Computed values

With DFT-PBEsol, we obtain for trigonal SrYZn2Ga2 [P-3m1] a bulk modulus K of 57 GPa.
With OFR2, we obtain for Mg2HfZrRh4 [P4/mmm] a density of states within about 0.4 eV of the Fermi energy of 0.312 states/eV per atom.
Calculations on the (001) surface of Co4CuSe8 [F-43m] (4.9 Å film) with vdW-DF3-opt2 yield an electron work function of 5.11 eV.
With optB88-vdW, we obtain for S incorporated on the P sublattice (SP) (site 1 of 3) in tetragonal Ga2Al3P5 [I-4m2] (1 of 25 replaced) (remark: doubtful: it includes the strain energy of another functional's geometry) a ΔE_sub of -0.03 eV.
Calculations on the (0001) surface of Y2Pt6Si [R-3m] (17.3 Å film) with DFT-PBEsol yield a density of states within about 0.2 eV of the Fermi energy of 0.292 states/eV per atom.
Calculations on monoclinic Bi2Te2O [C2/m] with rev-vdW-DF2 yield a length of lattice vector a of 7.065 angstrom, a unit cell dimension b of 4.090 angstrom, a unit-cell edge length c of 9.837 angstrom, a ρ of 8.287 g/cc, a mean nearest-neighbor separation of 2.830 angstrom and an avg. distance from O to its 6 NNs of 2.716 angstrom.
With DFT-r2SCAN, we obtain for an orthorhombic AgCu2AuSn2(0 1 0) slab [Cmcm] (6.3 Å thick film) a theoretical bandgap of 0.00 eV.
With DFT-HSE06, we obtain for Ni incorporated on the Mg sublattice (NiMg) (site 1 of 2) in clinoenstatite-type magnesium metagermanate (1 of 8 replaced) a theoretical largest energy gap near the Fermi level of 4.379 eV, a theoretical HOMO-LUMO gap of 4.379 eV, a total spin moment ms of the cell of 2 μ_B and a largest local spin magnetic moment μ_spin of 1.754 μ_B. Measurements on undoped MgGeO3 (Pbca) find an optical gap of 5.68 eV (polycrystal, 295 K, diffuse reflectance).
Calculations on a rhombohedral AgCuF6(11-20) slab [R-3] (13.1 Å thick film) with DFT-PBEsol yield an electron work function of 8.75 eV.
Calculations on a monoclinic Pb3SnSSe3(0 1 0) slab [Cm] (10.6 Å thick film) with DFT-r2SCAN yield an electron affinity χ of 3.74 eV.
Calculations on an orthorhombic CaSn2Bi2(0 0 1) slab [Cmcm] (6.9 Å thick film) with SG4 (remark: doubtful: it includes the strain energy of another functional's geometry) yield a specific surface energy of 0.63 J/m².
Calculations on a neutral P vacancy in BaPdP [P213] (24-atom cell) with DFT-r2SCAN yield a density of states within about 0.4 eV of the Fermi energy of 0.438 states/eV per atom.
With DFT-HSE06, we obtain for a neutral Sn vacancy (VSn) in tetragonal Pd2AuSn [P4/mmm] (relative to the pure elements, supercell of 32 atoms) (remark: doubtful: it includes the strain energy of another functional's geometry) a defect formation energy of 1.29 eV.
With SevenNet-l3i5+D3(BJ) (machine-learned potential), we obtain for orthorhombic Cu2LaSbO2SSe [Imm2] a VRH shear modulus G of 35.36 GPa, a VRH-averaged elastic modulus E of 93.37 GPa, a frequency of the highest optical mode at Γ in the computed cell of 534.9 1/cm, an alloy formation enthalpy from the P4mm parent compounds Cu2Sb2O2SSe and Cu2La2O2SSe of -35.37 meV/atom, a Poisson's ratio (Hill) of 0.320 and a longitudinal sound velocity vl (polycrystalline) of 4.439 km s⁻¹.
With HISS, we obtain for an orthorhombic Y2FeIrGa4(1 1 0) slab [Amm2] (8.9 Å thick film) (remark: not the ground state) an electron work function of 3.86 eV.
Calculations on the (0 0 1) face of orthorhombic bismuth indate (BiInO3) [Pnma] (8.4 Å thick film) with DFT-PBEsol yield a valence band maximum below the vacuum level of 5.34 eV.
Calculations on orthorhombic LaUW2B8 [Amm2] with PET-OMat-S (machine-learned potential) yield an E_f of -0.45 eV per atom.
Calculations on rhombohedral Ru3Co2Ni2 [R-3m] with MACE-MPA-0 (machine-learned potential) yield a VRH shear modulus G of 134.0 GPa, a VRH-averaged elastic modulus E of 340.0 GPa, a c11 of 465.6 GPa, a c12 of 179.2 GPa, a c13 of 126.0 GPa and a c33 of 421.3 GPa.
With HSEsol, we obtain for the (010) surface of Ba3Ga2Ge2 [Immm] (5.0 Å film) a density of states within about 0.2 eV of the Fermi energy of 0.918 states/eV per atom.
Calculations on Br incorporated on the Se sublattice (BrSe) in tetragonal CuGa2AsSe2 [I-4m2] (1 of 10 replaced) with mBEEF (remark: doubtful: it includes the strain energy of another functional's geometry) yield a ΔE_sub of 1.10 eV.
Calculations on the (11-20) surface of Ca2LaN2 [R-3m] (7.4 Å film) with TASK yield a density of states within about 0.2 eV of the Fermi energy of 0.140 states/eV per atom.
With DFT-r2SCAN, we obtain for a neutral native Zr interstitial (Zr_i) in monoclinic ZrVSe4 [P2_1] (periodic cell with 24 atoms) a density of states within about 0.4 eV of the Fermi energy of 0.278 states/eV per atom, a spin polarization near EF of 46.77 %, a total spin moment ms of the cell of 6.001 μ_B and a largest local spin magnetic moment μ_spin of 1.876 μ_B.
With DFT-HSE06, we obtain for delafossite CuAlO2 [R-3m] a length of lattice vector a of 2.855 angstrom, a unit-cell edge length c of 16.93 angstrom, a ρ of 5.108 g/cc, a mean nearest-neighbor separation of 1.873 angstrom and a separation of the closest pair of atoms of 1.861 angstrom. In the lab, it shows a = 2.86, c = 16.94 Å (3-layer polytype, powder) and a density of 5.104 g/cm³ (rhombohedral, X-ray).
Calculations on a neutral Ga-on-Y antisite (GaY) in cubic Y3GaO [Pm-3m] (relative to the pure elements, supercell of 40 atoms) with PET-OMAD-S (machine-learned potential) yield a defect formation energy of 1.24 eV.